DFT results

Calculations on Zn4MnSe5 [Cm] with r2SCAN yield a net moment of 0.00 μB/atom.

Calculations on hexagonal Ba3Zr3O12B2 [#189] with r2SCAN yield a net moment of 0.00 μB/atom.

With r2SCAN, we obtain for monoclinic NiCo2O5B [#10] (remark: the magnetic order is undecided) a net moment of 0.11 μB/atom.

With r2SCAN+rVV10, we obtain for rhombohedral Cu3NaTe2 [#166] a net moment of 0.00 μB/atom.

With r2SCAN, we obtain for delafossite CuLaO2 [#166] a net moment of 0.00 μB/atom.

With r2SCAN, we obtain for GdTaO4 [P2/c] a net moment of 0.00 μB/atom. Experiment gives GdTaO4 (C2/c) a saturation moment per atom of 1.147 μB (powder, saturating magnetisation at 2 K and 9 T).

With r2SCAN, we obtain for tetragonal Ni2Co2Fe4C [#139] a net moment of 1.76 μB/atom.

Calculations on tetragonal InBaLiSb2 [#119] with r2SCAN+rVV10 yield a net moment of 0.00 μB/atom.

With r2SCAN, we obtain for CsBrF [I4/mmm] a net moment of 0.00 μB/atom.

With HSE06, we obtain for orthorhombic MgAc2S4 [#62] a net moment of 0.00 μB/atom.

Calculations on orthorhombic BiYSe3 [#36] with LDA yield a net moment of 0.00 μB/atom.

With r2SCAN, we obtain for Ba2Rh9In7 [P6/mmm] a net moment of 0.00 μB/atom.

Calculations on cubic NiRb2F6 [#225] with r2SCAN yield a net moment of 0.00 μB/atom.

With r2SCAN+U, we obtain for AgNiCoF6 [P42/m] a net moment of 0.00 μB/atom.

With r2SCAN, we obtain for hexagonal In6Hg3Ir2Li [#191] a net moment of 0.00 μB/atom.

Calculations on rhombohedral Mn4Rb2O3F9 [#146] with r2SCAN+U yield a net moment of 0.83 μB/atom.